Computed values

Q: What does DFT-PBEsol give for Ag6SnSO8 (I4_1/amd, #141) ((110)-plane biaxial strain: -1%)?
A: The volume is 14 Å³ per atom.

Q: What does r²SCANh give for In6P3AsSb2 (P3m1, #156) (remark: doubtful: the run may have ended in a false, metastable or unconverged electronic or spin state)?
A: The theoretical smallest direct gap is 0.224 eV.

Q: What does DFT-r2SCAN give for PbSbAsO6 (P312, #149)?
A: The hole mass (harmonic mean over directions) is 0.643 m_e, the shear modulus (Hill average) is 53.62 GPa, the Young's modulus (Hill average) is 139.8 GPa, the elastic constant C11 is 262.9 GPa and the elastic constant C12 is 123.2 GPa.

Q: What does SG4 give for MoIr2Co (Cmcm)?
A: The density of states within about 0.2 eV of the Fermi level is 0.857 states/eV per atom.

Task: estimate the DFT-r2SCAN result for Sc6WO12 (R-3, #148) (uniaxial strain ∥ [1-100]: -1%).
Answer: hole mass (harmonic mean over directions) 1.144 m_e, energy relative to the unstrained cell 0.716 meV/atom and uniaxial stress, positive in tension -1.811 GPa

Q: What does MACE-MPA-0 (machine-learned potential) give for Au5Cu3 (P4/mmm, #123) (remark: without LO-TO splitting)?
A: The highest zone-center phonon is 183 cm⁻¹.

Q: What does MACE-MPA-0 (machine-learned potential) give for HfZrNi8As4 (Cmmm)?
A: The volume is 14 Å³ per atom.

Task: estimate the EAM (force field) result for Ag5Au3 (P4/mmm, #123).
Answer: elastic constant C44 45.89 GPa, Poisson's ratio (Hill average) 0.381, longitudinal speed of sound in a polycrystal 3.367 km/s, transverse speed of sound in a polycrystal 1.474 km/s and elastic Debye temperature 192.7 K

Task: estimate the PET-OMat-S (machine-learned potential) result for Hf6Si2BC (C2/m).
Answer: lowest optical phonon at the zone centre (negative if imaginary) 92.97 cm⁻¹

Q: What does optB88-vdW give for Al2Se3S2 (Cm, #8) (uniaxial strain ∥ [010]: -2%)?
A: The electron effective mass is 0.61 electron masses.

Task: estimate the DFT-HSE06 result for Si24H56BiI9N4 (P-1, #2).
Answer: volume 22 Å³ per atom

Q: What does HSE06+D3 give for C7H3ClN2O2 (P-1, #2) (uniaxial strain ∥ [010]: +1.6%)?
A: The longest distance from O to its first shell of neighbours is 1.221 Å.

Task: estimate the DD-PBE0 result for NbV3O10 (P1, #1) (at p = 6 GPa).
Answer: theoretical band gap 2.6 eV

Task: estimate the DFT-r2SCAN result for ZrMnNi6 (P4/mmm, #123).
Answer: transverse speed of sound in a polycrystal 3.199 km/s and elastic Debye temperature 463.6 K

Task: estimate the HISS result for PuSi3 (Pm-3m) (remark: not the ground state; doubtful).
Answer: Poisson's ratio (Hill average) 0.118, longitudinal speed of sound in a polycrystal 5.407 km/s, transverse speed of sound in a polycrystal 3.559 km/s and elastic Debye temperature 454.0 K

Q: What does DFT (LDA) give for Pd2CuSn (P4/mmm, #123)?
A: The elastic constant C13 is 156.8 GPa, the elastic constant C33 is 242.4 GPa, the elastic constant C44 is 68.15 GPa, the Poisson's ratio (Hill average) is 0.357, the longitudinal speed of sound in a polycrystal is 4.822 km/s and the transverse speed of sound in a polycrystal is 2.273 km/s.

Q: What does TM give for B2 RuSi?
A: The formation energy is -0.8 eV per atom.
Experimentally, RuSi (phase not stated) has a formation enthalpy of -67 kJ/mol, or -0.347 eV/atom (298 K).

Q: What does DFT-HSE06 give for Ru2AgCu5 (P3m1, #156) (remark: doubtful: the average over energy may be far from the value at the Fermi level itself, and can even change the other way)?
A: The density of states within about 0.2 eV of the Fermi level is 0.415 states/eV per atom.

Q: What does DFT-HSE06 give for CuCoSnSe4 (Imma, #74)?
A: The lattice constant a is 7.377 Å, the lattice constant b is 7.538 Å, the lattice constant c is 10.53 Å, the density is 6.322 g/cm³, the mean distance to the nearest neighbour is 2.466 Å and the shortest distance from Se to its first shell of neighbours is 2.419 Å.

Q: What does r²SCAN+D3(BJ) give for TiSn4 (Cmmm, #65)?
A: The volume is 25 Å³ per atom.

Task: estimate the WC result for B8 MgTe.
Answer: theoretical band gap 0.9 eV
In the lab, MgTe (F-43m) shows a band gap of 3.6 eV.

Task: estimate the DFT-HSE06 result for LaMgPS (R-3m, #166).
Answer: theoretical smallest direct gap 2.659 eV

Q: What does SCAN give for In2Al3N3P2 (R3m) (on the lattice of Ga2Al3N3P2)?
A: The density of states within about 0.2 eV of the Fermi level is 0.085 states/eV per atom.

Task: estimate the GW (G0W0@HSE06) result for Ba4Zn2PNAs2 (Pm, #6) (remark: doubtful: the step to a band edge, which was taken from another method's bands, may not hold here).
Answer: theoretical band gap 1.3 eV